Computed values

Formula & Symmetry & System & Method & Result & observed \\
\hline
PdSiSe & Pca2$_{1}$ & interstitial H atom (H$_{\mathrm{i}}$) & r2SCAN+rVV10, against HSE06's band edges & defect formation energy of interstitial hydrogen in the +1 charge state for E$_{F}$ at the top of the valence band 0.85 eV & - \\
SrBaH$_{4}$ & P4/mmm & - & r2SCAN & density 3.35 g/cm3; signed distance to the hull of all other phases (positive above) 47 meV/atom; cohesive energy per atom 2.80 eV atom⁻¹ & - \\
1T-TiS2 & P-3m1 & - & the study of doping limits (r2SCAN+rVV10, against HSE06's band edges) & n-type pinning energy below the CBM -0.88 eV & - \\
Al$_{2}$Ga$_{2}$Ge$_{9}$SiO$_{26}$ & P-1 & - & r2SCAN+rVV10 & B$_{0}$ 247 GPa & - \\
HfMgLa$_{2}$O$_{6}$ & P2$_{1}$/c & - & r2SCAN & static dielectric constant ε$_{0}$ 26.6 & - \\
La$_{3}$Ge$_{2}$Si & Cmcm & - & r2SCAN & density 6.13 g/cm3; signed distance to the hull of all other phases (positive above) 21 meV/atom; cohesive energy per atom 4.93 eV atom⁻¹; DOS at the Fermi level 0.54 per eV per atom & - \\
MgZrRh2 & Fm-3m & - & PBEsol & cell volume per atom 15.8 Å3/atom & - \\
zincblende GeSi & - & - & r2SCAN+rVV10 & B$_{0}$ 86 GPa & - \\
M'-type TaYO$_{4}$ & - & - & HSE06 & calculated minimum direct band gap 6.12 eV & TaYO4 (C2/c): band gap 5.0 eV (transmittance) \\
GaTi$_{2}$N & Cmcm & - & revTPSS & formation energy from the elements -1.23 eV atom⁻¹ & - \\
Ba$_{2}$As$_{2}$O$_{7}$ & C2/c & - & HSE06 & formation energy from the elements -2.16 eV atom⁻¹ & - \\
BaPdSe & I4/mmm & - & r2SCAN & net spin moment 0.00 μB/atom & - \\
InAsO$_{3}$ & Pnma & - & r2SCAN & hole effective mass in the heaviest direction 4.22 mₑ; energy separation to the next band at the valence band maximum 0.03 eV; smallest separation ΔE$_{min}$ to the next band for near-edge hole states 0.00 eV; magnitude of the exchange splitting of the valence band edge 0.00 eV & - \\
Sc$_{4}$CO$_{3}$ & I4/mmm & - & r2SCAN & formation energy from the elements -2.72 eV atom⁻¹ & - \\
CoAsO$_{4}$ & I4$_{1}$md & (110) surface, on: anion, u: Co 4 & r2SCAN+U with 4 eV on Co & E$_{ads}$(H) on an anion -2.25 eV & - \\
Ga$_{2}$CdSe$_{4}$ & R3 & - & r2SCAN+rVV10 & density 4.98 g/cm3; signed distance to the hull of all other phases (positive above) 23 meV/atom; cohesive energy per atom 3.31 eV atom⁻¹ & Ga2CdSe4 (defect chalcopyrite, I-4): density 5.32 g/cm³ \\